Calculated properties

Crystal  Symmetry  measured  Theory  Theoretical band-gap energy [eV]
ZnGeN2  R-3m  ZnGeN2 (Pna21): band gap = 3.3 eV (approximate value)  PBE+U  0.83
Ni₂LuGe₂  #139  -  DFT (LDA)  0.00
cubic perovskite lithium barium fluoride  -  optical gap = 10.08 eV (single crystal, VUV absorption edge)  DFT-r2SCAN  7.49
LiI  P63mc  LiI (P63mc): optical gap = 6.12 eV (film, exciton spectrum)  HSE06@PBE  5.31